First-principles data

Formula; Symmetry; System; Theory; Remark; Result; expt.
Cd6Se5Te; P3m1; Cd-site In (site 3 of 6), 1 in 18; r²SCAN; doubtful: the moment doesn't fit the electron count, so bands are partly filled on this k-mesh; "total magnetic moment per cell 0.556 μB; max. atomic spin moment m_s 0.105 μB"; -
GaAl6; C2/m; neutral vacant Ga site, 35-atom cell; GGA-PBEsol; -; electronic DOS in a window of about ±0.4 eV centered on the Fermi energy 0.405 states/eV per atom; -
LaH2F; P6/mmm; -; GGA-PBEsol; -; volume 17.1 Å³/atom; -
D022-TiGa3; -; neutral H interstitial, 36-atom cell; GGA-PBEsol; -; largest atomic shift in the host crystal 0.103 Å; -
CdH2(1 1 1); Fm-3m; 17.5 Å film; GGA-PBEsol; doubtful: the cells may differ in a second way, such as a distortion that only some of them made, so their differences needn't come from the stated change; E_vac − E_F 4.10 eV; -
Al3In2GaTe2Se4; -; two-dimensional (2D) nanosheet; GGA-PBEsol; -; electron band mass 0.48 mₑ; -
Cd4SSe2Te; P3m1; -; PBE0; -; "calculated width of the largest electronic gap close to E_F 1.498 eV; calculated HOMO-LUMO gap 1.498 eV"; -
GeAsSe; -; neutral Se vacancy in a sheet, 24-atom cell; HSEsol; doubtful; ionization energy 6.25 eV; -
MnBi; P63/mmc; -; GGA-PBE; -; formation energy 0.19 eV/atom; formation enthalpy = -20.1 kJ/mol, or -0.104 eV/atom (NiAs type, 298 K)
SnZnTeSe; R3m; -; rev-vdW-DF2; -; "unit-cell parameter a 4.204 Å; c lattice constant 44.34 Å; density ρ 5.736 g/cc; avg. NN distance r_NN 2.722 Å; avg. interlayer spacing 14.78 Å"; -
SnSiO4; C2221; -; HSE06@PBE; -; calculated VBM–CBM gap 4.87 eV; -
purple gold (AuAl2); -; (1 1 1)-oriented surface, 3.5 Å film; DFT-LDA; -; surface energy per unit area 1.06 J/m²; -
CoCuSi2; Pmc21; -; GGA-PBE; -; "unit-cell parameter a 3.358 Å; cell length b 5.764 Å; c lattice constant 5.245 Å; density ρ 5.843 g/cc; avg. NN distance r_NN 2.306 Å; closest atom–atom distance 2.268 Å"; -
GaAlP2; R3m; -; GFN1-xTB (tight binding); -; "shear modulus (VRH average) 36.93 GPa; E_VRH 93.88 GPa; second-order elastic constant C11 124.2 GPa; second-order elastic constant C12 45.17 GPa; second-order elastic constant C13 36.59 GPa; second-order elastic constant C33 130.5 GPa"; -
SrCrO4; P21/c; (001) surface, 6.9 Å film; GGA-PBEsol; doubtful; electron affinity 4.80 eV; -
Sn; Fm-3m; -; GGA-PBE; -; volume 28.0 Å³/atom; Sn (I41/amd): volume = 27.05 Å³/atom (diffraction)